DFT results

LaPt₂Al₂ in P4/mmm, No. 123 was studied in HSE06 hybrid DFT, where its volume equals 19.7 Å3/atom. GaBiSSe₃ in P1, No. 1 was studied in DFT (PBEsol), where its calculated band gap Eg equals 1.10 eV. Within DFT (PBEsol), MgMo₄AlC₂ in P6̄m2, No. 187 is found to have a min. optical phonon freq. at Γ (imag. as negative) of 72.78 cm⁻¹, a ρph(300 K) in the ab plane of 14.33 μΩ cm, a c-axis electron-phonon resistivity at 300 K of 45.61 μΩ cm, an EPC constant λ of 0.336 and an electron mean free path (EMFP) at 300 K of 6.727 nm. Within r2SCAN+SOC, Au₂Al in C2/m, No. 12 is found to have an electronic density of states near the Fermi level (within about 0.2 eV) of 0.240 states/eV per atom. Within vdW-DF-cx, tetragonal silver cadmium iodide in I4̄2m, No. 121 ((100) in-plane biaxial strain of +2.4%, no out-of-plane cell relaxation) is found to have an E(ε) − E(0) of 5.580 meV/atom and an avg. in-plane stress (+ = tension) of 0.974 GPa. AgCuZnSiTe₄ in I4̄, No. 82 was studied in rev-vdW-DF2 (remark: doubtful: it includes the strain energy of another functional's geometry), where its E_f equals -0.11 eV atom⁻¹. Within MACE-MPA-0 (machine-learned potential), K₃La₂TbS₆ in C2/m, No. 12 is found to have a K0 of 36 GPa. Within BEEF-vdW, Ru₂AgCu₃ in Amm2, No. 38 (at p = 3 GPa) is found to have a volume of 13.8 Å3/atom. ordered Sc₀.₃₇₅In₀.₃₇₅Ga₀.₂₅N in P2/m, No. 10 was studied in r2SCAN meta-GGA, where its mean separation ⟨d⟩ between gallium and its 6 closest neighbors equals 2.203 Å. Within r2SCAN meta-GGA, RbLi2PBr6 in R-3 is found to have a min. optical phonon freq. at Γ (imag. as negative) of 42.75 cm⁻¹, a ⟨ε∞⟩ of 3.386, an isotropically averaged refractive index n(λ → ∞) of 1.840 and an extraordinary minus ordinary refractive index of -0.253. Cs₂KIrBr₆ in Fm3̄m, No. 225 was studied in rev-vdW-DF2, where its volume equals 35.0 Å3/atom. Within r2SCAN meta-GGA, Mn2AlB2 MAB phase in Cmmm (+1% biaxial strain in the (001) plane) is found to have a min. optical phonon freq. at Γ (imag. as negative) of 215.0 cm⁻¹. Within DFT-LDA, CsCl-type MnPd (-2% equibiaxial strain in (110)) (remark: not the ground state) is found to have a volume of 13.6 Å3/atom. In the lab, unstrained MnPd (Pm-3m) shows a volume of 15.63 Å³/atom (diffraction). Ti₂Si₃C₅ in P3m1, No. 156 (in the unit cell of W₂Si₃C₅) was studied in evGW0@r2SCAN, where its calculated band gap Eg equals 1.06 eV. Within DD-r2SCANH+SOC, Zn₆HgS₆Se in R3m, No. 160 is found to have a calculated direct band gap of 2.270 eV. ScTa2Ru3 in P4/mmm (on the lattice of LaTa2Ru3) was studied in HSE06 hybrid DFT, where its calculated band gap Eg equals 0.00 eV.